DFT results

In the lab, MgTe (F-43m) shows a band gap of 3.5 eV (quoted in the Experimental column of Table 1). We ran G0W0 with spin-orbit coupling on magnesium telluride in #216 and found that its calculated electronic band gap is 3.86 eV.
We ran r²SCAN on the (01-1) Sc2YGe6SbTe12 surface in #2 and found that its surface energy per unit area is 0.24 J/m².
When IrInSc6Bi8Sr16O48 in #2 is calculated with r2SCANh, the calculated electronic band gap is 1.37 eV.
When Nb2YO6 in #26 is calculated with r²SCAN, the modulus of rigidity is 62 GPa and the elastic modulus (E) is 163 GPa.
We ran r2SCAN+rVV10 on TlTaF8 in C2/m and found that its total magnetic moment per atom is 0.00 μ_B/atom.
We ran r2SCAN+rVV10 on CuBa10B5N12 in #58 and found that its calculated density is 5.06 g/cm^3 and its cohesive energy of the solid is 5.25 eV per atom.
When Bi2Co4FeMn3 in #139 is calculated with r²SCAN, the largest site-resolved magnetic moment is 3.76 μB, the J_s is 1.50 T, the abs(P(E_F)) is 8 % and the min(E_non-FM) − E_FM is 7 meV per magnetic atom.
We ran r²SCAN on calcium arsenate in #166 and found that its bulk modulus is 107 GPa.
We ran r²SCAN on the (0001) surface of Ta36InSi17C18 in R3m and found that its surface energy per unit area is 2.65 J/m².
When FeMnGe in #189 is calculated with r²SCAN, the calculated density is 7.74 g/cm^3, the cohesive energy of the solid is 4.05 eV per atom and the DOS at the Fermi level is 0.606 per eV per atom.
When B3C2N5 in P3m1 (scheme: MBD-FI, parts: layers) is calculated with HSE06+MBD-FI (on r2SCAN+rVV10's structures, with its gain from restacking), the exfoliation energy E_exf from HSE06 with the MBD-FI dispersion correction is 77.0 meV/Å^2.
In the lab, TiC (Fm-3m) shows a bulk modulus of 242 GPa (rock-salt). We ran r²SCAN on B1 titanium carbide and found that its bulk modulus is 264 GPa.
We ran r²SCAN on the (102) CoFe2B3 surface in #2 and found that its surface energy per unit area is 2.13 J/m².
We ran r²SCAN on Ru2Co2Y2CaSrSi4 in #17 and found that its bulk modulus is 43 GPa.
When VZr6Br11 in #2 is calculated with r2SCAN+rVV10, the atomic volume is 28.9 Å³ per atom.
When Hg5Rh2As4 in #128 is calculated with r2SCAN+rVV10, the atomic volume is 20.9 Å³ per atom.